According to r2SCAN+rVV10, MnAlO$_3$ (space group R$\bar{3}$) (remark: not the ground state) has an energy of formation of -2.7 eV/atom. According to HSE03, Mo$_2$IrSi$_3$ (space group P4/mmm) (+2% biaxial strain in the (110) plane) has a lowest optical phonon at the zone centre (negative if imaginary) of 37.85 cm⁻¹. At the rVV10 level, TiBr$_2$ (space group R3m) shows a lowest optical phonon at the zone centre (negative if imaginary) of 115.0 cm⁻¹. At the r2SCAN level, ZrAl$_2$ (space group P6/mmm) (-1.5% uniaxial strain along [1-100]) shows a mean transverse strain of 0.405 %. According to r2SCAN, Ti$_6$PdAg (space group Pm$\bar{3}$) has a Poisson's ratio (Hill average) of 0.347, a longitudinal speed of sound in a polycrystal of 5.605 km/s, a transverse speed of sound in a polycrystal of 2.711 km/s and an elastic Debye temperature of 356.9 K. At the PBEsol level, Mn$_2$FeSi (space group P4/mmm) (on the lattice of Mn2FeZn) (remark: without LO-TO splitting) shows a top optical phonon of 339 cm-1. At the r2SCAN level, KAuH2 (space group R-3m) shows a hole mass (harmonic mean over directions) of 0.835 m_e. According to LDA, CuSiO3 (space group Pmma) (+1% biaxial strain in the (001) plane, other dimensions held) (remark: not the ground state; doubtful: the gap is so narrow that the bands may be crossed or inverted) has a computed band gap of 0.0 eV. In experiments on unstrained CuSiO3 (dehydrated dioptase, R-3), the band gap is 3.52 eV (powder, 300 K, UV-VIS reflectance). According to optB88-vdW, Li2TlAsI6 (space group R-3) has an energy of formation of -1.0 eV/atom. At the r2SCAN level, ordered Al$_{0.5}$Ga$_{0.5}$SbO$_4$ (space group P2) (+1% biaxial strain in the (001) plane, other dimensions held) shows a computed band gap of 2.5 eV. According to SevenNet-0 (machine-learned potential), SrCdH2O2F2 (space group Pm) has a bulk modulus of 59 GPa. According to MACE-MPA-0 (machine-learned potential), CuAgZnSiSTe$_3$ (space group P1) (+1.6% biaxial strain in the (001) plane) (remark: without LO-TO splitting) has a top optical phonon of 378 cm-1. According to PET-OMat-S (machine-learned potential), Ca$_2$La$_2$Ru (space group P4/mmm) has a lowest optical phonon at the zone centre (negative if imaginary) of -41.74 cm⁻¹. At the r2SCAN level, Hf$_2$Sn (space group I4/mcm) shows a resistivity times mean free path, ρλ (along c) of 12.14 10⁻¹⁶ Ω m². According to PET-OMat-S (machine-learned potential), RhIr$_2$ (space group P$\bar{3}$m1) has an energy of formation of 0.0 eV/atom. At the r2SCAN level, RbAg2YCl6 (space group R-3) (on the lattice of KAg2YCl6) shows a mean distance to the nearest neighbour of 2.715 Å and a mean distance from the Rb site to its 6 nearest neighbours of 3.212 Å.